Crystal; Symmetry; System; Functional; Remark; Result; experiment
NaHg2; P6/mmm; (10-10) surface, 4.5 Å film; DFT (LDA); doubtful: it includes the strain energy of another functional's geometry; surface energy σ 0.6 J/m^2; -
(0001)-oriented alpha-quartz silicon dioxide surface; P3221; film thickness 7.3 Å; HSE06@PBE; -; computed band-gap energy 5.5 eV; bulk SiO2 (hexagonal, P3121): band gap = 8.9 eV (direct)
(111)-oriented β-lead difluoride surface; -; film thickness 10.2 Å; DFT (LDA); -; EA 2.8 eV; -
Rb4B4Se5S7; P1; -; DFT (LDA); -; atomic volume 23 A^3/atom; -
(010)-oriented Ta2Nb2CN3 surface; C2/m; film thickness 7.5 Å; DFT-PBEsol; -; surface energy σ 3.2 J/m^2; -
MnCoCuAl; P4mm; (110) surface, 8.3 Å film; DFT-PBE; not the ground state; "mean nearest-neighbour distance 2.474 Å; height difference between the highest and lowest nuclei in the film 6.496 Å; shortest nearest-neighbor distance 2.400 Å"; -
rubidium oxide (RbO); Immm; (100) surface plane, film thickness 6.2 Å; HSE06@PBE; -; ionisation energy 3.4 eV; -
Sn2S3Te; P3m1; point defect Te_Sn^{×} (next to 6 S), simulation box of 24 atoms; rev-vdW-DF2; -; DOS near EF (about ±0.4 eV) 0.295 states/eV per atom; -
Fe2Ni3; C2/m; (100) surface, 10.6 Å film; EAM (force field); -; surface energy σ 1.7 J/m^2; -
(110)-oriented iron monoboride surface; I41/amd; film thickness 6.2 Å; DFT-r2SCAN; doubtful; E_vac − EF 5.2 eV; FeB (Pnma): work function = 3.6 eV
HfSn2S5Se; Cm; sheet, N = 2 layers; PBE+D3(BJ); doubtful; ionisation energy 6.1 eV; -
(100)-oriented low-temperature LaIr2Si2 surface; -; film thickness 8.3 Å; vdW-DF-cx; -; E_vac − EF 3.9 eV; -
B2NP; R3m; -; HSE06@PBE; -; computed band-gap energy 1.2 eV; -
cadmium zinc sulfide (CdZnS2); R3m; point defect Ga_Zn, 1 out of 7; revPBE; doubtful: it includes the strain energy of another functional's geometry; substitution energy E_sub 1.1 eV; -
intermetallic Mo3Al8; C2/m; -; DFT (LDA); -; DOS near EF (about ±0.4 eV) 0.205 states/eV per atom; -
hexagonal GST-225; -; point defect Te_Sb^{×}, simulation box of 36 atoms; rev-vdW-DF2; -; "mean radial displacement of the defect's first coordination shell (positive outward) 0.037 Å; maximum host-atom displacement 0.099 Å"; -
SnSi5Ge6; C2; Ga substituting for Sn, 1 in 4; DFT (LDA); doubtful: it includes the strain energy of another functional's geometry; substitution energy E_sub -0.2 eV; -
(11-20)-oriented SiC3 surface; R3m; film thickness 4.2 Å; PET-OMat-S (machine-learned potential); -; surface energy σ 1.9 J/m^2; -
protactinium tetrabromide; I41/amd; -; DFT-PBEsol; -; "length of lattice vector a 8.757 Å; cell length c 7.931 Å"; a = 8.824, c = 7.957 Å (diffraction)
molybdenum sulfide selenide; P-3m1; point defect Mo_S^{×}, +3.6% biaxial epitaxial strain on (0001) (ordered-phase indexing), 24-atom simulation cell; rev-vdW-DF2; doubtful: the cells may differ in a second way, such as a distortion that only some of them made, so their differences needn't come from the stated change; maximum host-atom displacement 0.341 Å; -
titanium nickel silicide (TiNiSi2); P4/mmm; point defect Pd_Ni, 1 out of 8; DFT-PBE; -; DOS near EF (about ±0.4 eV) 0.523 states/eV per atom; -
RuPt; C2/m; -; DFT-PBE; -; DOS near EF (about ±0.4 eV) 1.296 states/eV per atom; -
calcium bismuth oxide (Ca4Bi2O); I4/mmm; -; DFT (LDA); -; computed band-gap energy 0.8 eV; -
Sb6SSe2Te6; Cm; sheet, layer count 1; PBE+D3(BJ); -; "mean nearest-neighbour distance 2.911 Å; thickness between the outermost atoms 7.298 Å; length of lattice vector a 7.183 Å"; -